First-principles data

HfNbTi2O8 (Cmm2), sheared by +4.5% between the [100] and [001] axes by r2SCAN+D3(BJ)-ATM => maximum atom-resolved spin moment 0.310 Bohr magnetons
VSSe, isolated sheet, under an in-plane biaxial strain of +0.5% by PET-OMat-S (machine-learned potential) => E_strain 0.486 meV/atom, mean in-plane stress (σ_xx + σ_yy)/2 (negative in compression) 0.505 N/m
PbGe2C3 (P3m1), lattice fixed to that of PbSi2C3 by PET-OMat-S (machine-learned potential) (remark: without LO-TO splitting) => maximum zone-center phonon frequency (no LO-TO splitting) 802 1/cm
WMoO6 (P4/nmm), +0.5% biaxial strain in the (110) plane by PET-MAD-S 1.6 (machine-learned potential) => V/N 14.2 Å³ per atom
Ta2CN (C2/m) by r²SCAN => average distance from the Ta site to its 6 nearest neighbors 2.223 Å
rock-salt HfN (Fm-3m) by LAK => density of states within about 0.2 eV of the Fermi energy 0.301 states/eV per atom, average Fermi velocity 10.95 10⁵ m/s, arithmetic mean of the Voigt and Reuss shear moduli 162.3 GPa, Hill Young's modulus E_H 407.4 GPa, elastic stiffness constant C11 593.2 GPa, elastic stiffness constant C12 118.5 GPa; vs measured: shear modulus 174 GPa (rock salt), Young's modulus 498 GPa (rock salt, orientation average from single-crystal elastic constants), C11 679 GPa (rock salt), C12 119 GPa (rock salt)
BaIn4Ga3 (P4/mmm) by DFT-LDA => formation energy from the elements -0.30 eV/atom
Au2CuSn (C2/m), at 0.5 GPa by GGA-PBE => density of states within about 0.2 eV of the Fermi energy 0.269 states/eV per atom, average Fermi velocity 8.828 10⁵ m/s
Ni3TeO6 (R3) by r²SCAN (remark: not the ground state; without LO-TO splitting) => maximum zone-center phonon frequency (no LO-TO splitting) 652 1/cm; vs measured: highest zone-centre phonon 693 cm⁻¹ (single crystal, 4 K, polarized Raman)
Cd2SSe, sheet by HSE => calculated smallest direct gap 2.761 eV
Cu2ZnHfSe4 (I-42m) by PET-MAD-S 1.6 (machine-learned potential) => bulk modulus B 66 GPa
1T-SnSe2 (P-3m1), +2% biaxial strain in the (0001) plane by PET-OMat-S+D3(BJ) (machine-learned potential) => lowest optical phonon frequency at Γ (imaginary shown as negative) 130.3 1/cm
Cd3Hg3SSe5 (P3m1) by HSE => calculated band gap E_g 0.60 eV
In6PAs2Sb3 (Cm), ε_biax = +0.5% in the (100) plane by GGA-PBE => V/N 26.9 Å³ per atom
MgSnO3 (R3c), -3% uniaxial strain along [0001], other dimensions held by PET-OMat-S (machine-learned potential) => lowest optical phonon frequency at Γ (imaginary shown as negative) 185.9 1/cm
wurtzite GaP (P63mc) by HSE06@PBE => calculated band gap E_g 2.14 eV; vs measured: GaP (wurtzite, P63mc): band gap 2.13 eV (nanostructure, 4 K)
NiSi2 (I4/mcm), +1.6% biaxial strain in the (001) plane by r²SCAN => density of states within about 0.2 eV of the Fermi energy 0.274 states/eV per atom, E_strain 7.459 meV/atom, mean biaxial stress (tension positive) 5.950 GPa
NbF5 (I4/m) by r²SCAN => calculated smallest direct gap 5.053 eV
ordered Mg0.5Zn0.5Al2O4 (F-43m) by SevenNet-l3i5 (machine-learned potential) => lowest optical phonon frequency at Γ (imaginary shown as negative) 194.4 1/cm
MgSiTa2O8 (P2) by GGA-PBEsol => lowest optical phonon frequency at Γ (imaginary shown as negative) 114.0 1/cm
H2MnFeO4 (Pmc21), at 6 GPa by r²SCAN => longest O–X distance (X = first-shell neighbor) 1.979 Å, ΔV/V_0 -4.151 %
CoPtNi2Al4 (I4/mmm) by GGA-PBEsol => net magnetic moment μ 0.11 μB per atom
β-Ag2Te, -4.5% equibiaxial strain in (010), other strain components zero by GGA-PBEsol => calculated band gap E_g 0.00 eV; vs measured: unstrained Ag2Te (P21/c): band gap 0.06 eV
Mn2FeNi (P4/mmm), -1.5% [110] uniaxial strain by MACE-MPA-0 (machine-learned potential) => V/N 12.0 Å³ per atom
Mn6ZnGeC2 (P4/mmm), +1% [001] uniaxial strain by DFT-LDA => V/N 10.4 Å³ per atom
θ-Al2O3 (C2/m), ε_biax = +1% in the (001) plane by rigid-ion Morse (force field) => E_strain 1.961 meV/atom, mean biaxial stress (tension positive) 3.509 GPa
AlBN2 (Pmc21), +2% uniaxial strain along [100] by HSE06@PBE => calculated smallest direct gap 5.904 eV
SnC (P63mc), ε_biax = +2% in the (0001) plane by GGA-PBEsol => calculated smallest direct gap 0.668 eV
ordered Hf0.75Ti0.25O2 (I-42m) by GGA-PBEsol (remark: without LO-TO splitting) => maximum zone-center phonon frequency (no LO-TO splitting) 737 1/cm
NaNO3 (R32) by HSE => calculated band gap E_g 4.86 eV
Hf3GeO8 (P4/mmm) by GGA-PBE => V/N 10.6 Å³ per atom
alpha-Bi2SeO5 (Aem2), +1.6% biaxial strain in the (001) plane, other dimensions held by PBE+D3(BJ) => calculated band gap E_g 2.89 eV